Calculated properties

Experiment gives BaSrTi2O6 (alloy, Pm-3m) a smallest direct gap of 3.96 eV (film, optical transmittance). GW (G0W0 from PBE) predicts that BaSrTi2O6 (R3m) has a calculated direct gap Eg,dir of 3.541 eV.
PBEsol predicts that Sn2Ge5Si (R3m) (-2% biaxial strain in the (0001) plane) has a calculated bandgap of 0.0 eV.
r2SCAN predicts that ZrTa7C8 (P2/m) has a DOS within ~0.4 eV of EF of 0.301 states/eV per atom.
PBE gives Pb2WTeO8 (I-4) (remark: doubtful: it includes the strain energy of another functional's geometry) an E_form of -1.5 eV/atom.
HSE06@PBE gives Al4PAs3 (Cc) a calculated bandgap of 2.1 eV.
r2SCAN gives CSi5 (Imm2) (2 GPa) a DOS within ~0.2 eV of EF of 0.057 states/eV per atom.
r2SCAN gives an atomically thin sheet of CaH2O2 a calculated direct gap Eg,dir of 4.453 eV.
LDA predicts that Nb2AsP (Pc) (uniaxially strained by -0.5% along [100]) has a calculated bandgap of 0.0 eV.
PET-OMAD-S (machine-learned potential) predicts that MgZn3O4 (P3m1) (biaxially strained by +2.4% in the (0001) plane) has a ΔE vs. the undeformed cell of 8.386 meV per atom and an average in-plane stress (tensile positive) of 4.545 GPa.
PET-OMat-S (machine-learned potential) predicts that MgTl2C2 (P-3m1) has a lowest ω_opt(Γ) (< 0 if imaginary) of 35.58 cm-1.
PET-OMat-S (machine-learned potential) gives TaNbTe8 (P422) a Hill-averaged shear modulus GH of 11.65 GPa, a Hill Young's modulus EH of 30.61 GPa, an elastic constant C11 of 39.19 GPa, an elastic constant C12 of 24.81 GPa, an elastic constant C13 of 9.74 GPa and an elastic constant C33 of 84.58 GPa.
PET-OMAD-S (machine-learned potential) predicts that TaSi5C3Ge3 (P3m1) (remark: without LO-TO splitting) has an ω_max(Γ) of 752 cm-1.
rVV10 predicts that Li2ZrMoO4 (P-6m2) (biaxially strained by +1.5% in the (0001) plane) has a DOS within ~0.2 eV of EF of 0.665 states/eV per atom.
r2SCAN gives MgScGaSnN4 (Pm) (+2.4% biaxial strain in the (100) plane) a calculated bandgap of 1.6 eV.
PBE predicts that ZrGe3O8 (Cmmm) has a V/N of 11 Å³ per atom.
PBE gives Cr2AlO4 (I4_1/amd) a maximum site-projected spin moment of 2.662 μB.
r2SCAN gives KFeCl4 (P2_1/c) (FM spin arrangement) a magnetic moment per atom of 0.8 μB per atom.
PBEsol gives MgCd2HgS4 (Cm) an E_form of -0.7 eV/atom.
RPBE gives an atomically thin sheet of Si a WF of 4.5 eV.
Experiment gives unstrained TaC (Fm-3m) a bulk modulus of 330 GPa. MACE-MPA-0 (machine-learned potential) gives TaC (P-6m2) (in the unit cell of MoC) a bulk modulus B0 of 564 GPa.
PET-MAD-S 1.6+D3(BJ) (machine-learned potential) gives Cu2GaAlO4 (P-3m1) (uniaxially strained by +1% along [0001]) a ΔE vs. the undeformed cell of 1.606 meV per atom and a σ (uniaxial, tension positive) of 5.037 GPa.
MACE-MPA-0 (machine-learned potential) predicts that Hg3Bi2 (Pn-3m) has a V/N of 36 Å³ per atom.
PET-OMAD-S+D3(BJ) (machine-learned potential) predicts that an atomically thin sheet of PtSe2 (uniaxial strain of +4% in the sheet plane, transverse to the shortest primitive vector) has a ΔE vs. the undeformed cell of 9.822 meV per atom and a 2D uniaxial stress σ (positive in tension) of 2.102 N/m.
When CuI (F-43m) at ambient pressure is measured, the volume is 29.08 Å³/atom (diffraction). GFN1-xTB (tight binding) predicts that gamma-CuI (F-43m) (4 GPa) has a V/N of 28 Å³ per atom.